First-principles data

formula; space group; case; functional; result; experiment
AsGa2Sb; P3m1, #156; superlattice, 3/3 stacking; r²SCAN; "directionally averaged lattice thermal conductivity κL at 300 K 18.62 W/m-K; lattice thermal conductivity κ⊥ (normal to c) at 300 K 21.33 W/m-K; lattice thermal conductivity parallel to c (300 K) 13.19 W/m-K; average κL at 300 K (isotopically pure) 19.01 W/m-K"; -
Mg3SSe2; Immm; -; PET-OMat-S (machine-learned potential); "directionally averaged lattice thermal conductivity κL at 300 K 5.125 W/m-K; average κL at 300 K (isotopically pure) 5.199 W/m-K"; -
Ga3PAs2; I-4m2; +2.4% biaxial strain in the (001) plane; PET-MAD-S 1.6+D3(BJ) (machine-learned potential); "directionally averaged lattice thermal conductivity κL at 300 K 29.93 W/m-K; lattice thermal conductivity κ⊥ (normal to c) at 300 K 33.73 W/m-K; average κL at 300 K (isotopically pure) 30.55 W/m-K"; -
VFeSb; F-43m; +0.5% uniaxial strain along [001]; PET-OMat-S (machine-learned potential); "directionally averaged lattice thermal conductivity κL at 300 K 18.45 W/m-K; lattice thermal conductivity κ⊥ (normal to c) at 300 K 18.64 W/m-K; lattice thermal conductivity parallel to c (300 K) 18.08 W/m-K; average κL at 300 K (isotopically pure) 18.58 W/m-K"; "unstrained VFeSb (F-43m): thermal conductivity = 13 W/(m K) (300 K); unstrained VFeSb (half-Heusler, F-43m): thermal conductivity = 13 W/(m K) (298 K)"
CdZn2S3; I-4m2; +3% biaxial strain in the (001) plane; PET-MAD-S 1.6 (machine-learned potential); "directionally averaged lattice thermal conductivity κL at 300 K 11.59 W/m-K; lattice thermal conductivity κ⊥ (normal to c) at 300 K 12.63 W/m-K; average κL at 300 K (isotopically pure) 12.20 W/m-K"; -
MgO; P3m1; -; PET-MAD-S 1.6 (machine-learned potential); "directionally averaged lattice thermal conductivity κL at 300 K 66.78 W/m-K; lattice thermal conductivity κ⊥ (normal to c) at 300 K 73.86 W/m-K; lattice thermal conductivity parallel to c (300 K) 52.62 W/m-K; average κL at 300 K (isotopically pure) 73.56 W/m-K"; MgO (Fm-3m): thermal conductivity = 42 W/(m K) (ceramic, 293 K, commercial material), thermal conductivity = 37.7 W/(m K) (298 K), thermal conductivity = 60 W/(m K) (295 K)
gallium antimonide (GaSb); -; external pressure of 3 GPa; r²SCAN; "directionally averaged lattice thermal conductivity κL at 300 K 41.85 W/m-K; average κL at 300 K (isotopically pure) 43.29 W/m-K"; GaSb (zincblende, F-43m) at ambient pressure: thermal conductivity = 33 W/(m K) (298 K)
Mg2O3Zn; Pmmm, #47; -; PET-OMAD-S (machine-learned potential); "directionally averaged lattice thermal conductivity κL at 300 K 11.11 W/m-K; average κL at 300 K (isotopically pure) 11.40 W/m-K"; -
lithium niobate-type magnesium titanate; -; -; PET-OMAD-S+D3(BJ) (machine-learned potential); "directionally averaged lattice thermal conductivity κL at 300 K 12.89 W/m-K; lattice thermal conductivity κ⊥ (normal to c) at 300 K 12.89 W/m-K; lattice thermal conductivity parallel to c (300 K) 12.88 W/m-K; average κL at 300 K (isotopically pure) 13.03 W/m-K"; MgTiO3 (R-3): thermal conductivity = 7.53 W/(m K) (commercial dielectric ceramic grade), thermal conductivity = 6.7 W/(m K) (ceramic, 298 K, 1.7% porosity)
FLaTe; R-3m, #166; -; PET-MAD-S 1.6 (machine-learned potential); "directionally averaged lattice thermal conductivity κL at 300 K 2.212 W/m-K; lattice thermal conductivity κ⊥ (normal to c) at 300 K 2.313 W/m-K; lattice thermal conductivity parallel to c (300 K) 2.013 W/m-K; average κL at 300 K (isotopically pure) 2.223 W/m-K"; -
alpha-tin; -; -; r²SCAN; "directionally averaged lattice thermal conductivity κL at 300 K 23.41 W/m-K; average κL at 300 K (isotopically pure) 24.81 W/m-K"; Sn (β, I41/amd): thermal conductivity = 67 W/(m K)
iron diboride (FeB2); Pnma, #62; external pressure of 15 GPa; PET-OMAD-S (machine-learned potential); "directionally averaged lattice thermal conductivity κL at 300 K 59.74 W/m-K; average κL at 300 K (isotopically pure) 62.00 W/m-K"; -
beta-gallium(III) oxide; -; external pressure of 15 GPa; r²SCAN; "directionally averaged lattice thermal conductivity κL at 300 K 24.29 W/m-K; average κL at 300 K (isotopically pure) 24.65 W/m-K"; Ga2O3 (β, C2/m) at ambient pressure: thermal conductivity = 0.2 W/(cm K)
MgZn2O3; I-4m2; at 2 GPa; r²SCAN; "directionally averaged lattice thermal conductivity κL at 300 K 33.34 W/m-K; lattice thermal conductivity κ⊥ (normal to c) at 300 K 36.99 W/m-K; average κL at 300 K (isotopically pure) 36.21 W/m-K"; -
1T-hafnium disulfide; -; -; PET-OMAD-S+D3(BJ) (machine-learned potential); "directionally averaged lattice thermal conductivity κL at 300 K 12.05 W/m-K; lattice thermal conductivity κ⊥ (normal to c) at 300 K 16.18 W/m-K; lattice thermal conductivity parallel to c (300 K) 3.779 W/m-K; average κL at 300 K (isotopically pure) 12.15 W/m-K"; -
MgSe2Zn; P-4m2, #115; -; r²SCAN; "directionally averaged lattice thermal conductivity κL at 300 K 15.04 W/m-K; lattice thermal conductivity κ⊥ (normal to c) at 300 K 15.85 W/m-K; lattice thermal conductivity parallel to c (300 K) 13.41 W/m-K; average κL at 300 K (isotopically pure) 16.05 W/m-K"; -